formula	symmetry	case	theory	remark	result	lab value
KLuAg8Sb4 (potassium lutetium silver antimonide)	No. 12	under 6 GPa	r²SCAN	-	D(E) averaged from about 0.4 eV below to about 0.4 eV above E_F 0.166 states/eV per atom	-
CdAg6Cl8 (cadmium silver chloride)	No. 225	-	PET-OMat-S (machine-learned potential)	-	elastic stiffness coefficient c44 5.25 GPa	-
Zr2PdNi intermetallic	No. 123	-	PBEsol	-	bulk modulus B_0 152 GPa	-
YSc2AlN4 (yttrium scandium aluminum nitride)	No. 119	biaxial ε_∥ = +0.75%, (001) plane	PBEsol	-	atomic volume 11.6 Å³/atom	-
S1 Se1 Zr1	-	free-standing 2D crystal, both in-plane lattice constants changed by +1%	LDA	without LO-TO splitting	highest Γ-point phonon frequency 319 cm⁻¹	-
CsRb3Se6 (cesium rubidium selenide)	No. 8	biaxial ε_∥ = -4.5%, (001) plane	revPBE	-	directionally averaged hole effective mass (harmonic mean) 1.462 m_e	-
S3 Se1 Sn2	-	free-standing 2D crystal, both in-plane lattice constants changed by +2%	PBE	doubtful	electron affinity χ 5.03 eV	-
HgSO4	Pmn21	on the lattice of CdSO4	PBEsol	-	theoretical band gap 1.60 eV	unstrained HgSO4 (Pmn21): band gap = 4.13 eV (298 K, UV-Vis-NIR transmittance)
B2 N1 Sb1	No. 156	-	PBEsol	-	density ρ 5.582 g/cm^3; average nearest-neighbor distance ⟨d_NN⟩ 1.777 Å; a-axis lattice constant 3.170 Å; c 5.379 Å; average of the 4 shortest interatomic distances from the Sb site 2.175 Å	-
CsSbP2O8	P-3	+0.8% uniaxial strain along [0001]	PBEsol	-	m_e* 1.04 m_e	-
L12 Pt3Fe	Pm-3m	-	SevenNet-l3i5 (machine-learned potential)	not the ground state	polycrystalline shear modulus in the Voigt-Reuss-Hill approximation 102.4 GPa; VRH-averaged elastic modulus E 276.1 GPa; elastic stiffness coefficient c11 400.8 GPa; elastic stiffness coefficient c12 252.4 GPa; elastic stiffness coefficient c44 127.1 GPa; Poisson's ratio (Hill) 0.348	-
CoCu2Al3 intermetallic	No. 123	-	PET-OMat-S (machine-learned potential)	-	bulk modulus B_0 134 GPa	-